CsYHgSe<sub>3</sub> (Cmcm) | B3LYP | theoretical band gap: 2.57 eV [measured: band gap = 2.54 eV (orthorhombic, single crystal, (001) face, measured on (001) crystal face)]
α-nitrate of potash (Pnma) | PBEsol | volume: 15.8 Å³ per atom [measured: volume = 15.96 Å³/atom (298 K, diffraction)]
RbFeMo<sub>2</sub>O<sub>8</sub> (rubidium iron molybdate) (P-3m1) | optB88-vdW | lattice constant a: 5.728 Å | lattice constant c: 7.356 Å [measured: a = 5.69, c = 7.48 Å]
hcp Ru (P63/mmc) | AM05 | elastic constant C33: 721 GPa | elastic constant C44: 210 GPa | elastic constant C66: 216 GPa [measured: C33 = 640.5 GPa (hexagonal, single crystal, 293 K, ultrasonic), C44 = 189.2 GPa (hexagonal, single crystal, 293 K, ultrasonic), C66 = 187.5 GPa (hcp, 300 K)]
wurtz-kesterite Li<sub>2</sub>ZnSnSe<sub>4</sub> | PBE+D3 | volume: 24.1 Å³ per atom [measured: volume = 24.45 Å³/atom (296 K, diffraction)]
FeGe(OH)<sub>6</sub> (P1) | PBE (remark: in the model cell's axes, which needn't be the real crystal's) | elastic constant C11: 145 GPa | elastic constant C12: 35.9 GPa | elastic constant C13: 37.9 GPa | elastic constant C33: 153 GPa | elastic constant C44: 37.3 GPa | elastic constant C66: 39.6 GPa
graphite (C) (P63/mmc) | LAK | volume: 9.2 Å³ per atom [measured: volume = 8.82 Å³/atom (diffraction)]
C15 ytterbium dialuminide | PBEsol | energy of formation: -0.45 eV per atom